Simulation summary

DFT-PBEsol predicts that the (11-20) surface plane of rhombohedral RuCo3Cu [R3m] (6.3 Å thin film) has a net magnetic moment μ of 1.05 μB per atom. DFT-r2SCAN predicts that the (100) surface plane of monoclinic Sr2In3Bi2 [C2/m] (11.2 Å thin film) has a mean nearest-neighbour (NN) spacing of 3.206 angstrom, a slab thickness between the outermost nuclei of 9.606 angstrom and a shortest interatomic distance of 3.076 angstrom. rev-vdW-DF2 predicts that Lu5SbTeO12 [P1] has a harmonic average of the effective mass of holes over crystal directions of 2.404 m_0 and an energy relative to the composition-weighted average of Sb6TeO12 and Lu6TeO12 in their R-3 forms of 15.35 meV per atom. DFT-PBEsol gives PbSb2O6-type CaSb2O6 a harmonic average of the effective mass of holes over crystal directions of 3.231 m_0. HSE12s predicts that the (001) surface plane of cubic CaTiF6 [Fm-3m] (12.3 Å thin film) has a conduction band minimum below the vacuum level of 4.14 eV. DFT-HSE06 gives Al2Si2O7 [P21/c] a calculated widest gap in the density of states around E_F of 7.096 eV and a calculated energy of the lowest unoccupied state relative to the highest occupied state of 7.096 eV. r²SCAN+D3(BJ) gives the (11-20) surface of InAl3P3Sb [R3m] (4.1 Å film) a conduction band minimum below the vacuum level of 3.60 eV. DFT-r2SCAN predicts that Te_P in orthorhombic MgCuPI [Pmm2] (12.5% Te substitution) has an electronic DOS in a window of about ±0.4 eV centered on the Fermi energy of 0.421 states/eV per atom. PET-MAD-S 1.6 (machine-learned potential) predicts that Sc2SbTe [R-3m] has a V/N of 25.7 Å³/atom. DFT-r2SCAN gives Ar_i× in monoclinic Ba3CaTe4 [P2/c] (32-atom host supercell) a maximum atomic displacement in the host lattice of 0.249 angstrom. DFT-r2SCAN gives monoclinic Ca3Mg2Ga4 [C2/m] a wavenumber of the lowest-lying optical phonon at the Brillouin zone centre (negative if imaginary) of 61.48 cm⁻¹. DFT-PBEsol predicts that Ru substituting for In (site 3 of 4) in In4NP2As [P1] (1 in 16) has a substitutional energy of 1.93 eV. DFT-r2SCAN predicts that Ge_Si (next to 5 Ni and 4 Pt) in tetragonal PtNi3Si2 [P4mm] (site fraction 1/8) has an electronic DOS in a window of about ±0.4 eV centered on the Fermi energy of 0.238 states/eV per atom. Experiment gives MgGeN2 (Pna21) a band gap of 4.28 eV (film, optical transmittance). DFT-PBEsol gives Ti_Ge in wurtzite-derived MgGeN2 (site fraction 1/8) a calculated widest gap in the density of states around E_F of 2.963 eV and a calculated energy of the lowest unoccupied state relative to the highest occupied state of 2.963 eV. MVS predicts that a (001)-oriented slab of Ba2PdGa2 (ca. 11 Å thick, in the ordered crystal's own setting) has a vacuum work function of 2.39 eV. r²SCAN+rVV10 gives the (001) surface plane of monoclinic VP4 [C2/m] (14.6 Å thin film) a calculated energy band gap of 0.00 eV. PBEsol+SOC predicts that the (001) surface of MoFe4 [I4/mmm] (14.5 Å film) has a vacuum work function of 3.97 eV. PET-OMat-S (machine-learned potential) predicts that Sb_S in tetragonal HfS2 [I4_1/amd] (site fraction 1/16) has a substitutional energy of 3.20 eV. HSEsol predicts that the (110) surface plane of orthorhombic In2GaAs3 [C222_1] (17.0 Å thin film) has a conduction band minimum below the vacuum level of 3.78 eV. DFT-HSE06 predicts that the (100) surface plane of tetragonal K4AgCl5 [I4] (9.5 Å thin film) has a conduction band minimum below the vacuum level of 1.62 eV. DFT (LDA) gives orthorhombic PbGeSn2Se3Te [Amm2] (remark: doubtful: the cell and its end members may not have kept one structure) an energy relative to the composition-weighted average of Pb2Sn2Se3Te and Ge2Sn2Se3Te in their Amm2 forms of -2.842 meV per atom. DFT-PBEsol predicts that the (11-20) surface plane of trigonal CdHgSSe [P3m1] (8.5 Å thin film) has a surface energy γ of 0.24 J/m². MACE-MPA-0 (machine-learned potential) predicts that the (100) surface of NaAsS2 [C2/c] (13.2 Å film) has a surface energy γ of 0.32 J/m². DFT-HSE06 predicts that a (110) film of PtCuAl (about 8 Å thick, with Ag for the outermost Cu) has an electronic DOS in a window of about ±0.2 eV centered on the Fermi energy of 0.310 states/eV per atom. DFT-HSE06 predicts that the (110) surface plane of tetragonal Hf2AgCu [P4mm] (14.1 Å thin film) has an electronic DOS in a window of about ±0.2 eV centered on the Fermi energy of 0.530 states/eV per atom. DFT-r2SCAN predicts that Zr substituting for Cr in TaCr2 [Fd-3m] (1 in 16) has an electronic DOS in a window of about ±0.4 eV centered on the Fermi energy of 0.846 states/eV per atom. DFT-PBEsol gives orthorhombic Pd5Au [Cmmm] a wavenumber of the lowest-lying optical phonon at the Brillouin zone centre (negative if imaginary) of 112.2 cm⁻¹. DFT-r2SCAN gives the (110) surface of InAlSe2 [P-1] (14.1 Å film) a conduction band minimum below the vacuum level of 3.90 eV. DFT-r2SCAN predicts that the (100) surface plane of orthorhombic TaNiGe [Pnma] (9.3 Å thin film) has a calculated energy band gap of 0.00 eV. DFT-PBEsol predicts that the (110) surface plane of cubic ZrRuFeSn [F-43m] (11.1 Å thin film) has a surface energy γ of 2.06 J/m². DFT-PBEsol predicts that rhombohedral CdHg4Se2Te3 [R3m] has a V/N of 32.3 Å³/atom. DFT-PBEsol gives cubic Ti [Im-3m] an electronic DOS in a window of about ±0.4 eV centered on the Fermi energy of 2.180 states/eV per atom.